Calculated properties

Crystal & Symmetry & Case & experiment & Theory & Remark & Result \\
\hline
SnCS₄ & C2/m, no. 12 & - & - & GGA-PBEsol & - & V/N 23 Å³ per atom \\
CoAl2 & Fddd & - & - & RPBE & - & mean density of states in a window of roughly ±0.4 eV centred on EF 0.655 states/eV per atom \\
HfSnSe₄ & P2/m, no. 10 & on the lattice of HfPtSe4 & - & PBE+D3(BJ) & - & avg. NN distance rNN 2.643 Å; mean Sn-site bond distance (CN = 6) 2.687 Å \\
ZrSiO₄ & Cmmm, no. 65 & - & ZrSiO4 (zircon, tetragonal, I41/amd): highest zone-centre phonon 1008 cm⁻¹ (Raman spectroscopy) & GGA-PBE & without LO-TO splitting & ω_max(Γ) 813 cm-1 \\